Q: What does r²SCAN give for La5Sn3Se (P6_3/mcm)?
A: The V/N is 32.2 A^3/atom.

Q: What does r2SCAN+U give for Li8Mn2Pa2O11 (P1)?
A: The V/N is 11.0 A^3/atom.

Q: What does r²SCAN give for Ce2Pt9Al16 (Immm)?
A: The V/N is 16.8 A^3/atom.

Task: estimate the r²SCAN result for YVSn (P4/nmm).
Answer: V/N 23.4 A^3/atom

Task: estimate the r2SCAN+U+rVV10 result for Ni(H2PO4)2·2H2O (P2_1/c).
Answer: V/N 8.6 A^3/atom

Task: estimate the r²SCAN result for Li2RaGeS4 (I-42m).
Answer: V/N 23.6 A^3/atom

Q: What does r²SCAN give for Sc3MgN (Cm)?
A: The V/N is 19.1 A^3/atom.

Q: What does r²SCAN give for skutterudite Sn3Ir2Se3?
A: The V/N is 22.9 A^3/atom.

Q: What does r²SCAN give for La2RhPt3As4 (P-4m2)?
A: The V/N is 19.5 A^3/atom.

Q: What does r2SCAN+U+rVV10 give for Rb3MoCl6 (P-31c)?
A: The V/N is 35.1 A^3/atom.

Task: estimate the r²SCAN result for YPtZnGe2 (I-4m2).
Answer: V/N 18.0 A^3/atom

Task: estimate the r2SCAN+rVV10 result for Cu2SbSe3 (C2/m).
Answer: V/N 22.9 A^3/atom

Task: estimate the r2SCAN+U result for Sr3FeSbO7 (I4mm).
Answer: V/N 13.7 A^3/atom

Task: estimate the r²SCAN result for Fe31Si12 (P321).
Answer: V/N 11.7 A^3/atom

Task: estimate the r2SCAN+rVV10 result for C6H13Cl2CoN5O4 (P-1).
Answer: V/N 9.5 A^3/atom
Experimentally, it has a volume of 10.00 Å³/atom (298 K, diffraction).

Task: estimate the r²SCAN result for HgZn2O3 (Fdd2).
Answer: V/N 13.4 A^3/atom

Task: estimate the r²SCAN result for Fe3Ga (Immm).
Answer: V/N 12.2 A^3/atom
Measurements on Fe3Ga (Pm-3m) find a volume of 12.45 Å³/atom (diffraction).

Q: What does r2SCAN+rVV10 give for BaH2At (Fmmm)?
A: The V/N is 26.8 A^3/atom.

Q: What does r²SCAN give for Sr2NdCu2GaO7 (Ima2)?
A: The V/N is 13.3 A^3/atom.

Q: What does r2SCAN+rVV10 give for K4Pu3HfS8 (R-3m)?
A: The V/N is 25.7 A^3/atom.

Task: estimate the r²SCAN result for LaIrPdSi2 (I-4m2).
Answer: V/N 17.9 A^3/atom

Task: estimate the r²SCAN result for La3ON2 (Immm).
Answer: V/N 18.1 A^3/atom

Task: estimate the r²SCAN result for Sr2YPt4Zn3 (P-4m2).
Answer: V/N 21.0 A^3/atom

Q: What does r²SCAN give for Mg2CuZn3 (P6_3/mmc)?
A: The V/N is 15.4 A^3/atom.

Task: estimate the r²SCAN result for Ti2Cu2AuZn2 (R-3m).
Answer: V/N 14.3 A^3/atom

Q: What does r2SCAN+U give for Ba3Mn2PuO9 (P-3m1)?
A: The V/N is 13.8 A^3/atom.

Q: What does r²SCAN give for YPd2Zn2 (P2_1/m)?
A: The V/N is 17.7 A^3/atom.

Task: estimate the r²SCAN result for Na2AuP (Cmcm).
Answer: V/N 21.3 A^3/atom

Q: What does r²SCAN give for LaIrPO (P4/nmm)?
A: The V/N is 17.4 A^3/atom.

Task: estimate the r²SCAN result for CsAgC2 (P4_2/mmc).
Answer: V/N 30.3 A^3/atom

Task: estimate the r²SCAN result for FeRhCu2 (I-4m2).
Answer: V/N 12.4 A^3/atom

Q: What does r²SCAN give for Co3NiSi4 (R3)?
A: The V/N is 10.6 A^3/atom.